{"compound": "Y2FeGa6", "space_group": "No. 225", "system": "transition: Curie", "method": "r2SCAN linear response", "spin-wave bandwidth (linear response) [meV]": 128}
{"compound": "SrFe2O4", "space_group": "R32", "method": "r2SCAN linear response", "spin-wave bandwidth (linear response) [meV]": 193, "θ_CW (linear response) [K]": -1615, "linear-response magnon speed [km/s]": 68.5}
{"compound": "Sr2CrOsO6", "space_group": "No. 51", "method": "r2SCAN linear response", "spin-wave bandwidth (linear response) [meV]": 159, "θ_CW (linear response) [K]": -765, "linear-response magnon speed [km/s]": 50.8}
{"compound": "Ba3Re2O7", "space_group": "No. 139", "method": "r2SCAN linear response", "spin-wave bandwidth (linear response) [meV]": 309, "θ_CW (linear response) [K]": -1055, "linear-response magnon speed [km/s]": 122.0}
{"compound": "BaCoOS", "space_group": "No. 63", "method": "r2SCAN linear response", "spin-wave bandwidth (linear response) [meV]": 81, "θ_CW (linear response) [K]": -430, "linear-response magnon speed [km/s]": 33.4}
{"compound": "Th2MnAs2O2", "space_group": "No. 115", "method": "r2SCAN linear response", "spin-wave bandwidth (linear response) [meV]": 49, "θ_CW (linear response) [K]": -507, "linear-response magnon speed [km/s]": 18.4}
{"compound": "BaY2NiO5", "space_group": "Immm", "method": "r2SCAN linear response", "spin-wave bandwidth (linear response) [meV]": 79, "θ_CW (linear response) [K]": -262, "linear-response magnon speed [km/s]": 44.9}
{"compound": "SrCuO2", "space_group": "No. 131", "method": "r2SCAN linear response", "spin-wave bandwidth (linear response) [meV]": 659, "linear-response magnon speed [km/s]": 254.0}
{"compound": "TlCuO3", "space_group": "No. 161", "method": "r2SCAN linear response", "spin-wave bandwidth (linear response) [meV]": 397, "θ_CW (linear response) [K]": -674, "linear-response magnon speed [km/s]": 134.4}
{"compound": "LuMoI2Cl4", "space_group": "Pmma", "system": "transition: Néel", "method": "r2SCAN linear response", "spin-wave bandwidth (linear response) [meV]": 103, "linear-response magnon speed [km/s]": 52.5}
{"compound": "Rb2NiPdF6", "space_group": "P4/mmm", "method": "r2SCAN linear response", "spin-wave bandwidth (linear response) [meV]": 335, "θ_CW (linear response) [K]": -626, "linear-response magnon speed [km/s]": 68.7}
{"compound": "Li2FeN2", "space_group": "No. 72", "method": "r2SCAN linear response", "spin-wave bandwidth (linear response) [meV]": 314, "θ_CW (linear response) [K]": -1950, "linear-response magnon speed [km/s]": 117.2}
{"compound": "Cs3Co2Fe3O10", "space_group": "No. 5", "method": "r2SCAN linear response", "spin-wave bandwidth (linear response) [meV]": 298, "θ_CW (linear response) [K]": -2063, "linear-response magnon speed [km/s]": 87.6}
{"compound": "Ni2MnSe3", "space_group": "No. 194", "method": "r2SCAN linear response", "spin-wave bandwidth (linear response) [meV]": 305, "θ_CW (linear response) [K]": -408, "linear-response magnon speed [km/s]": 38.2}
{"compound": "GdCo3Ni2", "space_group": "No. 191", "system": "transition: Curie", "method": "the spins' linear response (PBE+U, then linear spin waves)", "spin-wave bandwidth (linear response) [meV]": 588}
{"compound": "CsNiO2", "space_group": "Fd-3m", "method": "r2SCAN linear response", "spin-wave bandwidth (linear response) [meV]": 347}
{"compound": "Rb4Ni3PtF12", "space_group": "No. 123", "method": "r2SCAN linear response", "spin-wave bandwidth (linear response) [meV]": 290, "θ_CW (linear response) [K]": -499, "linear-response magnon speed [km/s]": 50.4, "mean-field Néel temperature T_N from linear-response theory [K]": 639}
{"compound": "PbBiFeSe4", "space_group": "No. 44", "method": "r2SCAN linear response", "spin-wave bandwidth (linear response) [meV]": 129, "θ_CW (linear response) [K]": -1004, "linear-response magnon speed [km/s]": 58.4}
{"compound": "CsFeSnSe3", "space_group": "No. 69", "method": "r2SCAN linear response", "spin-wave bandwidth (linear response) [meV]": 186, "θ_CW (linear response) [K]": -1654, "linear-response magnon speed [km/s]": 82.6}
{"compound": "K2RhF4", "space_group": "No. 139", "method": "r2SCAN linear response", "spin-wave bandwidth (linear response) [meV]": 148, "θ_CW (linear response) [K]": -184, "linear-response magnon speed [km/s]": 43.9}
{"compound": "α-molybdenum trichloride", "space_group": "No. 12", "method": "r2SCAN linear response", "spin-wave bandwidth (linear response) [meV]": 53, "θ_CW (linear response) [K]": -276, "linear-response magnon speed [km/s]": 21.4}
{"compound": "potassium ferrite", "space_group": "No. 122", "method": "r2SCAN linear response", "spin-wave bandwidth (linear response) [meV]": 172, "θ_CW (linear response) [K]": -1422, "linear-response magnon speed [km/s]": 52.2, "mean-field Néel temperature T_N from linear-response theory [K]": 1512}
{"compound": "CoCdH3", "space_group": "No. 221", "method": "r2SCAN linear response", "spin-wave bandwidth (linear response) [meV]": 637, "θ_CW (linear response) [K]": -1494, "linear-response magnon speed [km/s]": 183.2}
{"compound": "TiV2O4", "space_group": "No. 65", "method": "r2SCAN linear response", "spin-wave bandwidth (linear response) [meV]": 154, "θ_CW (linear response) [K]": -940, "linear-response magnon speed [km/s]": 58.1, "mean-field Néel temperature T_N from linear-response theory [K]": 699}
{"compound": "calcium copper oxychloride", "space_group": "No. 139", "method": "r2SCAN linear response", "spin-wave bandwidth (linear response) [meV]": 535, "θ_CW (linear response) [K]": -274, "linear-response magnon speed [km/s]": 171.1, "mean-field Néel temperature T_N from linear-response theory [K]": 465, "lab value": "highest magnon energy = 320 meV (at 15 K, by resonant inelastic x-ray scattering, on a single crystal)"}
{"compound": "Sr3FeSbO7", "space_group": "No. 107", "method": "r2SCAN linear response", "spin-wave bandwidth (linear response) [meV]": 86, "θ_CW (linear response) [K]": -705, "linear-response magnon speed [km/s]": 36.8}
{"compound": "ScTi4Cl10", "space_group": "No. 1", "method": "r2SCAN linear response", "spin-wave bandwidth (linear response) [meV]": 597, "mean-field Néel temperature T_N from linear-response theory [K]": 450}
{"compound": "BaNi2F6", "space_group": "No. 225", "method": "r2SCAN linear response", "spin-wave bandwidth (linear response) [meV]": 113, "θ_CW (linear response) [K]": -420, "linear-response magnon speed [km/s]": 39.8}
{"compound": "Ba2SmFe3O8", "space_group": "No. 123", "method": "r2SCAN linear response", "spin-wave bandwidth (linear response) [meV]": 122, "θ_CW (linear response) [K]": -1028, "linear-response magnon speed [km/s]": 39.8}
{"compound": "distrontium cuprate", "space_group": "No. 71", "method": "r2SCAN linear response", "spin-wave bandwidth (linear response) [meV]": 498, "θ_CW (linear response) [K]": -345, "linear-response magnon speed [km/s]": 292.5, "mean-field Néel temperature T_N from linear-response theory [K]": 467}
{"compound": "Na5Co2S4Br", "space_group": "No. 107", "method": "r2SCAN linear response", "spin-wave bandwidth (linear response) [meV]": 91, "θ_CW (linear response) [K]": -490, "linear-response magnon speed [km/s]": 42.6}
{"compound": "LiMnAlSb2", "space_group": "No. 115", "method": "r2SCAN linear response", "spin-wave bandwidth (linear response) [meV]": 75, "θ_CW (linear response) [K]": -435, "linear-response magnon speed [km/s]": 31.5}